YSc3AlN5 (space group Imm2), +2.4% biaxial strain in the (010) plane, other dimensions held / mBJ / calculated bandgap: 1.25 eV
MnAu2 (space group I4/mmm), +3% biaxial strain in the (001) plane, other dimensions held / GGA-PBE / calculated bandgap: 0.00 eV
L21 Co2FeSi / WC (remark: doubtful) / average DOS within approximately ±0.2 eV of the Fermi level: 0.875 states/eV per atom / spin polarization near EF: -56.53 %
CuAlSe2 (space group Amm2), +2% biaxial strain in the (001) plane / rev-vdW-DF2 / d_max from Al to its first coordination shell: 2.650 Å / out-of-plane strain ε⊥ for the (001) orientation: -1.222 %
Ru4GeSi3 (space group R3) / r²SCAN / calculated lowest direct band-gap energy E_dir: 0.371 eV
Ba3ZrHf2O9 (space group P4/mmm), +1% biaxial strain in the (001) plane / GGA-PBEsol / calculated lowest direct band-gap energy E_dir: 3.402 eV
cubic SrF2 (space group Fm-3m) / GGA-PBE / average volume per atom: 16.8 A^3/atom [measured: volume 16.26 Å³/atom (diffraction)]
SnGe3Te4 (space group Cm), -0.5% biaxial strain in the (001) plane / MS2 / CBM effective mass: 0.27 m_e
Zr2TiS3Se3 (space group P3m1) / DFT-LDA / average volume per atom: 21.1 A^3/atom
ordered InP0.5Sb0.5 (space group R3m), at 2 GPa / GGA-PBE / average volume per atom: 30.0 A^3/atom
H4ScNF4 (space group I4/mcm) / PBE+D3(BJ) / average volume per atom: 10.2 A^3/atom [measured: H4ScNF4 (Pnma): volume 10.73 Å³/atom (93 K, diffraction)]
TaNb5N6 (space group C2/m), +1% biaxial strain in the (001) plane / optB88-vdW / average DOS within approximately ±0.4 eV of the Fermi level: 0.392 states/eV per atom